| formula | symmetry | case | functional | remark | highest zone-center phonon frequency [cm⁻¹] | experiment |
|---|---|---|---|---|---|---|
| Ag2CdGeTe4 | I-42m, No. 121 | - | r2SCAN | without LO-TO splitting | 220 | - |
| Cs2BaCl4 | I4/mmm | - | PBEsol | without LO-TO splitting | 228 | - |
| TiNbAu | P4/nmm | - | PBEsol | without LO-TO splitting | 252 | - |
| LaAg2Al2 | I4/mmm, No. 139 | +3% uniaxial strain along [110], other dimensions held | r2SCAN | without LO-TO splitting | 322 | - |
| Sc4GaAl3N8 | R3m, No. 160 | - | PBEsol | without LO-TO splitting | 736 | - |
| NaYIn2Cl6 | R3 | on the lattice of NaScIn2Cl6 | PBEsol | without LO-TO splitting | 289 | - |
| K5AuAs2 | R-3m, No. 166 | - | PBEsol | without LO-TO splitting | 197 | - |
| HfZr3O | Pm-3m | - | PBEsol | without LO-TO splitting | 478 | - |
| Hf3In | Pm-3n, No. 223 | - | PBEsol | without LO-TO splitting | 209 | - |
| BaBi2Te4 | R-3m, No. 166 | - | rVV10 | without LO-TO splitting | 132 | - |
| Mn2CoIn | F-43m, No. 216 | -1.5% biaxial strain in the (111) plane, other dimensions held | CHGNet 0.3.0 (machine-learned potential) | not the ground state; without LO-TO splitting | 211 | - |
| Cs3AgTe | P63/m | -1.5% uniaxial strain along [0001] | r2SCAN | without LO-TO splitting | 157 | - |
| Ba2Ga2TaNbO10 | P-1, No. 2 | +2.4% biaxial strain in the (001) plane | PBEsol | without LO-TO splitting | 863 | - |
| BaAgZn2Ga | Imm2, No. 44 | at 2 GPa | MACE-MPA-0 (machine-learned potential) | without LO-TO splitting | 156 | - |
| zinc tantalate | Imm2, No. 44 | - | MACE-MPA-0 (machine-learned potential) | without LO-TO splitting | 890 | - |
| tetradymite-type Sb2SeTe2 | - | - | r2SCAN+D3(BJ) | without LO-TO splitting | 185 | highest zone-centre phonon 168 cm⁻¹ (rhombohedral tetradymite-type, 300 K, polarised micro-Raman) |